{"compound": "Cu2InAlTe4", "space_group": "I-4", "method": "HSE", "computed smallest valence-to-conduction band gap at the same k-point [eV]": 1.505, "directionally averaged hole effective mass (harmonic mean) [m0]": 0.236}
{"compound": "CaMo2O4", "space_group": "I41/amd, tetragonal", "method": "BEEF-vdW", "mean atomic volume [A^3/atom]": 12}
{"compound": "MnRh2Ti", "space_group": "Fm-3m, cubic", "method": "r²SCAN", "mean atomic volume [A^3/atom]": 14}
{"compound": "CaHgO2", "space_group": "P63/mmc, hexagonal", "method": "GGA-PBEsol", "lowest optical-branch frequency at the BZ center (negative for an imaginary mode) [1/cm]": 24.99, "relative permittivity ε_r (electronic contribution, averaged over directions)": 4.245, "orientationally averaged refractive index in the long-wavelength limit": 2.060, "birefringence (n_e − n_o)": 0.300}
{"compound": "Cs2AuI", "space_group": "Fm-3m, cubic", "method": "WC", "remark": "doubtful: it includes the strain energy of another functional's geometry", "ΔE_f [eV per atom]": -0.9}
{"compound": "SrSb2HfO6", "space_group": "R3, rhombohedral", "method": "HISS", "remark": "doubtful", "mean atomic volume [A^3/atom]": 18}
{"compound": "PtCu2", "space_group": "Fm-3m, cubic", "system": "cell parameters taken from PtAl2", "method": "MACE-MPA-0 (machine-learned potential)", "lowest optical-branch frequency at the BZ center (negative for an imaginary mode) [1/cm]": 127.1}
{"compound": "Hf2Ti2CN", "space_group": "Pm", "method": "PET-OMat-S (machine-learned potential)", "ΔE_f [eV per atom]": -1.0}
{"compound": "InSb3Se3Te3", "space_group": "Pm", "method": "BEEF-vdW", "remark": "doubtful: the gap is so narrow that the bands may be inverted", "electron effective mass m* [m0]": 0.33}
{"compound": "M'-type LuTaO4", "system": "biaxially strained by +1.2% in the (100) plane", "method": "HSE", "computed band gap [eV]": 5.9}
{"compound": "PbSb2Te4", "space_group": "R-3m, rhombohedral", "method": "rVV10", "remark": "without LO-TO splitting", "ω_max(Γ) [1/cm]": 152}
{"compound": "TaSiC2", "space_group": "Pmn21, orthorhombic", "method": "r²SCAN", "density of states N(E) averaged over approximately E_F ± 0.2 eV [states/eV per atom]": 0.324}
{"compound": "Nb3Au2", "space_group": "I4/mmm, tetragonal", "system": "biaxially strained by -1.2% in the (001) plane", "method": "GGA-PBEsol", "mean atomic volume [A^3/atom]": 17, "experiment": "unstrained Nb3Au2 (I4/mmm): volume = 17.34 Å³/atom (diffraction)"}
{"compound": "AgAl5", "space_group": "P4/mmm", "method": "r²SCAN", "basal-plane ρ_e-ph at room temperature [uOhm cm]": 3.846, "c-axis electron-phonon resistivity at room temperature [uOhm cm]": 8.800, "electron-phonon coupling constant λ": 0.418, "mean free path of electrons at room temperature [nm]": 15.62}
{"compound": "ordered AuIn0.5Al0.5SSe", "space_group": "C2, monoclinic", "method": "r²SCAN", "ΔE_f [eV per atom]": -0.6}
{"compound": "HfNiTi2Si4", "space_group": "Pm, monoclinic", "method": "HSE", "ΔE_f [eV per atom]": -0.5}
{"compound": "ScBiV2O8", "space_group": "I-4m2, tetragonal", "method": "PET-OMAD-S (machine-learned potential)", "bulk modulus K [GPa]": 132}
{"compound": "HfZrZnIn", "space_group": "I4/mmm, tetragonal", "system": "at 15 gigapascals", "method": "rMS-RPBEl", "mean atomic volume [A^3/atom]": 18}
{"compound": "NbRu2In", "space_group": "Fm-3m, cubic", "method": "LDA", "ΔE_f [eV per atom]": -0.2}
{"compound": "ordered Ga0.4Al0.6Sb", "space_group": "Imm2, orthorhombic", "method": "HSE", "computed band gap [eV]": 1.4}
{"compound": "V3Cu4", "space_group": "P6/mmm", "method": "vdW-DF-cx", "mean atomic volume [A^3/atom]": 13}
{"compound": "Y6Pd2LiAg3", "space_group": "I4mm, tetragonal", "method": "SCAN", "remark": "doubtful: it includes the strain energy of another functional's geometry", "ΔH_mix relative to Y3PdAg2 (P4/mmm) and Y3PdLi2 (P4/mmm) [meV per atom]": -18.49}
{"compound": "ordered AgBTe0.5SSe0.5", "space_group": "C2, monoclinic", "method": "LDA", "remark": "doubtful: the cell and its end members may not have kept one structure", "ΔH_mix relative to Ag2B2S3Se (C2) and Ag2B2Te3Se (C2) [meV per atom]": -2.618}
{"compound": "YTiInGa", "space_group": "F-43m, cubic", "method": "MACE-MPA-0 (machine-learned potential)", "remark": "not the ground state", "ΔE_f [eV per atom]": -0.3}